| crystal | space group | case | experiment | functional | remark | result |
|---|---|---|---|---|---|---|
| TiZrN2 | P-6m2 | initial symmetry P3m1 | - | SCAN | doubtful | mean Fermi velocity ⟨vF⟩ 4.178 10⁵ m/s |
| HfSnO4 | Cmmm | - | - | DFT (PBEsol) | - | calculated min. direct gap 2.308 eV |
| CsVMo2O8 | P-3m1 | - | - | PBE0 | - | largest atomic spin magnetic moment 1.732 μ_B |
| K2BrI | P4/mmm | shear strain of +6.75% between the [100] and [001] directions | - | DFT (PBE) | without LO-TO splitting | highest optical phonon frequency at Γ 133 cm^-1 |
| BeLiP | P4/nmm | - | - | WC | - | bulk modulus 66 GPa |
| wurtzite SiGe | P63mc | biaxially strained by +0.8% in the (10-10) plane | - | DFT (PBE) | - | frequency of the lowest Γ-point optical mode (negative values denote imaginary frequencies) 73.73 cm^-1 |
| NbScO4 | P-4m2 | - | NbScO4 (monoclinic wolframite-type, P2/c): band gap = 4.8 eV (powder, UV-vis diffuse reflectance) | HSEsol | - | calculated band gap 3.19 eV |
| PbTi3 | P63/mmc | biaxially strained by +1.2% in the (0001) plane | - | EAM (force field) | - | E_strained − E_unstrained 1.596 meV/atom; mean biaxial stress (tension positive) 0.931 GPa |